Simulation summary

Formula	Symmetry	System	Method	Remark	Result	measured
GeSi5N8	I-4	neutral N vacancy (next to 3 Si), 28-atom cell	r²SCAN+rVV10	-	calculated widest gap near the Fermi level 1.258 eV; calculated gap between filled and empty levels 0.726 eV	-
CdCoC₂O₆	R3̄	Cl substituting for O (Cl_O), 1-in-24 replacement	HSE06	doubtful	calculated widest gap near the Fermi level 1.708 eV	-
HgZn₇S₆Se₂	P3m1	neutral Se vacancy (V_Se) (site 2 of 2), calculated in a cell of 48 atoms	HSE06	-	calculated widest gap near the Fermi level 1.982 eV; calculated gap between filled and empty levels 1.982 eV	-
Ga₅AlPSb₅	P1	-	HSE06	-	calculated widest gap near the Fermi level 0.293 eV; calculated gap between filled and empty levels 0.293 eV	-
Mg3GaAlN4	Cc	-	HSE06	-	calculated widest gap near the Fermi level 3.308 eV; calculated gap between filled and empty levels 3.308 eV	-
PtS	P4₂/mmc	-	HSE06	-	calculated widest gap near the Fermi level 1.679 eV; calculated gap between filled and empty levels 1.679 eV	optical gap 1.4 eV (at an unstated temperature, by diffuse reflectance)
Sr₂InSbO₆	C2/m	neutral Sr vacancy (V_Sr), calculated in a cell of 30 atoms	BLYP+D3(BJ)	-	calculated widest gap near the Fermi level 1.620 eV; calculated gap between filled and empty levels 0.000 eV	undoped Sr2InSbO6 (P21/c): band gap 4.2 eV (powder, diffuse reflectance)
Ag₄TeO₄S	P2₁3	Ti substituting for Ag (Ti_Ag) (6-fold site), 1-in-16 replacement	CAM-B3LYP	doubtful	calculated widest gap near the Fermi level 3.534 eV; calculated gap between filled and empty levels 3.534 eV	-
ZnSe	P4₂/mnm	P substituting for Se (P_Se), 1-in-16 replacement	r²SCAN+SOC	-	calculated widest gap near the Fermi level 1.877 eV; calculated gap between filled and empty levels 0.000 eV	ZnSe (F-43m): band gap 2.7 eV (p-type)
In₅Al₂As₇	I4̄m2	neutral In-on-Al antisite (In_Al), calculated in a cell of 28 atoms	r2SCAN	-	calculated widest gap near the Fermi level 0.617 eV; calculated gap between filled and empty levels 0.617 eV	-
BaCdOSe	P6₃mc	Cu substituting for Cd (Cu_Cd), 1-in-8 replacement	HSE06	-	calculated widest gap near the Fermi level 1.102 eV; net spin moment of the cell 1 μB; largest spin moment on one atom 0.578 μB	-
Rb₂PoCl₆	I4/m	vanadium substituting for Po, 1-in-4 replacement	HSE06	doubtful	calculated widest gap near the Fermi level 2.118 eV	-
K₂Cd₂STe₂	C2/m	-	HSE06	-	calculated widest gap near the Fermi level 2.321 eV; calculated gap between filled and empty levels 2.321 eV	-
MnGa₂S₂Se₂	C2	Si substituting for Ga (Si_Ga) (site 1 of 2), 1-in-10 replacement	B3LYP	-	calculated widest gap near the Fermi level 2.087 eV; net spin moment of the cell 24 μB; largest spin moment on one atom 4.388 μB	-
Si2N2O	Cmc21	Sb substituting for O, 25% Sb	GW (G₀W₀@r²SCAN)	-	calculated widest gap near the Fermi level 2.363 eV; calculated gap between filled and empty levels 1.954 eV	-
In2TiO5	Cmcm	S substituting for O (2-fold site), 1 in 30	HSE06	-	calculated widest gap near the Fermi level 3.588 eV; calculated gap between filled and empty levels 3.588 eV	-
Pb2CoTeO6	C2/m	Ni substituting for Co, 1 in 4	r²SCAN+rVV10	-	calculated widest gap near the Fermi level 1.081 eV; calculated gap between filled and empty levels 1.081 eV	-
KCaAs	P4/nmm	neutral As vacancy (V_As), calculated in a cell of 24 atoms	DD-r²SCANH	doubtful	calculated widest gap near the Fermi level 0.865 eV	-
MgO	Fm-3m	Ga substituting for Mg, 3.7% Ga	HSE06	-	calculated widest gap near the Fermi level 4.412 eV; calculated gap between filled and empty levels 0.800 eV	undoped MgO (Fm-3m): band gap 7.8 eV (direct)
LaHfNO2	I212121	-	PBEsol0	-	calculated widest gap near the Fermi level 4.197 eV; calculated gap between filled and empty levels 4.197 eV	LaHfNO2 (Pnma): band gap 3.35 eV
Cr2S3Se	P3m1	-	HISS	-	calculated widest gap near the Fermi level 0.362 eV; calculated gap between filled and empty levels 0.362 eV	-
chalcopyrite-type CuPN₂	-	Pb substituting for P (Pb_P), 1-in-8 replacement	rSCAN	-	calculated widest gap near the Fermi level 0.969 eV; calculated gap between filled and empty levels 0.000 eV	-
CdAl₂SnO₆	R3	-	HSE06	-	calculated widest gap near the Fermi level 3.944 eV; calculated gap between filled and empty levels 3.944 eV	-
Ga3Al2P2As3	C2	Ge substituting for Ga (next to 2 As and 2 P), 16.7% Ge	HSE06	-	calculated widest gap near the Fermi level 1.684 eV; calculated gap between filled and empty levels 0.000 eV	-
TiSn₄S₅Se₅	-	neutral Se vacancy (V_Se) (site 1 of 5) in a sheet, calculated in a cell of 30 atoms	HSE06	-	calculated widest gap near the Fermi level 0.980 eV; calculated gap between filled and empty levels 0.980 eV	-
Fr4OCl2	I4/mmm	P substituting for O, 1 in 5	HSE06	doubtful	calculated widest gap near the Fermi level 0.484 eV; calculated gap between filled and empty levels 0.484 eV; net spin moment of the cell 1 μB	-
cubic Hf3N4	I-43d	Pt substituting for Hf, 1 in 12	rev-vdW-DF2	-	calculated widest gap near the Fermi level 0.577 eV; calculated gap between filled and empty levels 0.577 eV	undoped Hf3N4 (I-43d): band gap 1.8 eV (at an unstated temperature, by x-ray absorption and emission)
Ca₄PdN₂	Cmcm	-	PBEsol	-	calculated widest gap near the Fermi level 0.520 eV; calculated gap between filled and empty levels 0.520 eV	-
Cd₆SSe₂Te₃	P4̄m2	neutral Cd-on-Te antisite (Cd_Te) (site 1 of 2), calculated in a cell of 24 atoms	r2SCAN	-	calculated widest gap near the Fermi level 0.476 eV	-
Mg₂CdHgTe₄	Amm2	Bi substituting for Te (Bi_Te) (next to 1 Cd, 1 Hg and 2 Mg), 1-in-16 replacement	HSE06	doubtful: a missing or small moment may come from starting with too little spin, or none	calculated widest gap near the Fermi level 1.104 eV; calculated gap between filled and empty levels 0.000 eV; net spin moment of the cell 0.000 μB; largest spin moment on one atom 0.000 μB	-
Ba₂VPO₇	Cm	neutral O vacancy (Vac_O) (site 3 of 5), calculated in a cell of 33 atoms	evGW0@r²SCAN	-	calculated widest gap near the Fermi level 5.643 eV; calculated gap between filled and empty levels 5.643 eV	-
Ba₂SrV₂O₈	R3̄m	-	LDA+U	-	calculated widest gap near the Fermi level 3.852 eV; calculated gap between filled and empty levels 3.852 eV	-